Simulation summary

When ZnHg₂Mg₂Te₅ (space group I-4m2) (+2% (001) biaxial strain, out-of-plane dimension fixed) is calculated with vdW-DF-C09, the calculated energy gap is 0.58 eV.
We ran LAK on Rb₂SbSeCl₅ (space group I4mm) and found that its calculated energy gap is 0.68 eV.
We ran hybrid DFT (HSE06) on GaPt₂YCa (space group Imm2) and found that its calculated energy gap is 0.00 eV.
When C₁₆H₁₀HgN₄S₄ (space group C2) (-2.4% (001) biaxial strain, out-of-plane dimension fixed) is calculated with rVV10, the calculated energy gap is 2.03 eV.
When silver thiophosphate (space group P-43m) is calculated with DFT (r2SCAN), the calculated energy gap is 0.36 eV. As measured, Ag3PS4 (Pmn21) has an optical gap of 2.43 eV (at room temperature, by diffuse reflectance).
We ran DFT (PBEsol) on AgBa₂B₂S₆ (space group C2/m) and found that its calculated energy gap is 0.00 eV.
When VNbFe4 (space group F-43m) (on the lattice of VReFe4) is calculated with SCAN, the calculated energy gap is 0.00 eV.
When AlRhRuTi (space group F-43m) (-1.2% equibiaxial strain in (110)) is calculated with DFT (PBEsol), the calculated energy gap is 0.00 eV.
We ran DFT (PBEsol) on rock-salt HgSe (space group Fm-3m) (at 4.5 GPa) and found that its calculated energy gap is 0.00 eV. In experiments on HgSe (F-43m) at ambient pressure, the band gap is 0.0 eV (zero-gap material).
When Ni₆CrHf (space group Pmm2) (same cell size and shape as TaCrNi₆) is calculated with hybrid DFT (HSE06), the calculated energy gap is 0.00 eV.
We ran hybrid DFT (HSE06) on Sn₂NiCu₃Au₂ (space group Amm2) and found that its calculated energy gap is 0.00 eV.
When Ta2Co5NiAl4 (space group I4/mmm) is calculated with hybrid DFT (HSE06), the calculated energy gap is 0.00 eV.
We ran hybrid DFT (HSE06) on ZnCu₂GeTe₃Se (space group Cm) (Cm atomic arrangement with 50% mixed pairs) and found that its calculated energy gap is 0.40 eV.
We ran hybrid DFT (HSE06) on MgAlInGeO6 (space group R3) and found that its calculated energy gap is 4.95 eV.
We ran HISS on C₁₂H₁₄Ru (space group P2₁2₁2₁) and found that its calculated energy gap is 4.41 eV.
We ran r²SCAN+rVV10 on Ag₃Pt (space group Pm-3m) (shear strain of +1.2% between the [001] and [110] directions) and found that its calculated energy gap is 0.00 eV.
When Al₂In₂AsSb₃ (space group Fmm2) (same cell size and shape as Ga₂Al₂AsSb₃) is calculated with hybrid DFT (HSE06), the calculated energy gap is 1.39 eV.
When Ag₇Ir (space group Fm-3m) (under an applied pressure of 6 GPa) is calculated with optB86b-vdW, the calculated energy gap is 0.00 eV.
When TaAsSe (space group Immm) is calculated with DFT (PBEsol), the calculated energy gap is 0.00 eV.
When Y₂S₂Se (space group Imm2) is calculated with HSE03, the calculated energy gap is 2.05 eV.
We ran PBE0 on ZnBa₃As₂O (space group P4/mmm) (under an applied pressure of 0.5 GPa) and found that its calculated energy gap is 1.79 eV.
We ran hybrid DFT (HSE06) on ZrBi₂Ag₂O₄Se₂ (space group I4/mmm) (+1.5% (001) biaxial strain, out-of-plane dimension fixed) and found that its calculated energy gap is 1.27 eV.
We ran hybrid DFT (HSE06) on SnGe₃Si₆ (space group Imm2) (shear strain of +2.25% between the [001] and [010] directions) and found that its calculated energy gap is 0.69 eV.
We ran hybrid DFT (HSE06) on Sn₄Ag₂Au (space group C2/m) and found that its calculated energy gap is 0.00 eV.
We ran MN15-L on TiZr₃O₈ (space group P-43m) and found that its calculated energy gap is 4.47 eV.
When BiInAu₂ (space group P4/mmm) (-1.5% strain applied along the [100] axis) is calculated with HSEsol, the calculated energy gap is 0.00 eV.
We ran DFT-LDA on In₃TeSeS₂ (space group P-1) (P-1 atomic arrangement with 60% mixed pairs) and found that its calculated energy gap is 0.00 eV.
We ran HISS on C₁₄H₂₄Pb₂ (space group C2/m) and found that its calculated energy gap is 5.94 eV.
We ran DFT (r2SCAN) on NiTeMoO₆ (space group P2₁2₁2) (remark: not the ground state) and found that its calculated energy gap is 2.42 eV.
We ran HISS on rock-salt uranium monobismuthide and found that its calculated energy gap is 0.00 eV.
We ran v2-sregTM on SnGe₃Pb₆ (space group I-4m2) (-1.5% equibiaxial strain in (001)) and found that its calculated energy gap is 0.00 eV.
We ran vdW-DF3-opt2 on InPt₂ (space group P6₃/mmc) (under an applied pressure of 15 GPa) and found that its calculated energy gap is 0.00 eV.